First-principles data

| Formula | Symmetry | Case | Theory | Formation energy [eV per atom] | expt. |
|---|---|---|---|---|---|
| BaAc3Au4 | Pm | - | r2SCAN+rVV10 | -0.82 | - |
| orthorhombic gallium telluride Ga2Te3 | Imm2, No. 44 | - | r2SCAN+rVV10 | -0.37 | Ga2Te3 (α, F-43m): formation enthalpy -239 kJ/mol |
| SiSe | Pnma | - | vdW-DF-cx | -0.17 | - |
| TaO2(ClO2) | P1 | - | r2SCAN+rVV10 | -1.64 | - |
| ReAl4 | Im-3m | - | r2SCAN meta-GGA | -0.12 | - |
| monoclinic cesium lithium hafnium sulfide Cs3LiHf4S10 | Cm, No. 8 | - | r2SCAN+rVV10 | -1.81 | - |
| orthorhombic strontium nickel antimonide SrNiSb | Pnma, No. 62 | - | r2SCAN meta-GGA | -0.65 | - |
| hexagonal yttrium aluminum germanide YAlGe | P-6m2, No. 187 | - | r2SCAN meta-GGA | -0.68 | - |
| monoclinic Li4Ca3Si2N6 | C2/m, No. 12 | - | r2SCAN meta-GGA | -1.16 | - |
| rhombohedral iron zinc carbide Fe3ZnC | R-3m, No. 166 | - | r2SCAN meta-GGA | 0.09 | - |
| orthorhombic rubidium copper tantalum sulfide Rb2CuTaS4 | Fddd, No. 70 | - | HSE06 hybrid DFT | -1.22 | - |
| rocksalt SrTe | - | - | r2SCAN meta-GGA | -2.04 | - |
| Mg2Cd3O | R-3m | no spin | r2SCAN meta-GGA | -0.82 | - |
| monoclinic molybdenum phosphide MoP3 | P21/m, No. 11 | - | r2SCAN meta-GGA | -0.31 | - |
| trigonal thorium copper arsenide ThCu2As2 | P-3m1, No. 164 | - | HSE06 hybrid DFT | -0.80 | - |
| orthorhombic potassium copper sulfide KCu2S2 | Pnnm, No. 58 | - | rev-vdW-DF2 | -0.60 | - |
| rhombohedral AgTa(BO3)2 | R-3, No. 148 | - | r2SCAN meta-GGA | -2.39 | - |
| TlPo | Fm-3m | - | r2SCAN meta-GGA | -0.13 | - |
| rhombohedral lead mercury fluoride PbHgF6 | R-3, No. 148 | - | r2SCAN+rVV10 | -1.93 | - |
| orthorhombic TaNbO4Br2 | Amm2, No. 38 | - | HSE06+D3 | -2.25 | - |
| monoclinic lithium copper oxide Li2CuO2 | C2/m, No. 12 | - | r2SCAN meta-GGA | -1.53 | Li2CuO2 (Immm): formation enthalpy -778.2 kJ/mol (powder, 298 K, oxide melt drop solution calorimetry) |
| PdGeO3 | Pmma | - | r2SCAN+rVV10 | -1.21 | - |
| hexagonal BaPt2Zn3In6 intermetallic | P6/mmm, No. 191 | - | r2SCAN meta-GGA | -0.53 | - |
| CsAgCl2 | I-4m2 | - | r2SCAN+rVV10 | -1.49 | - |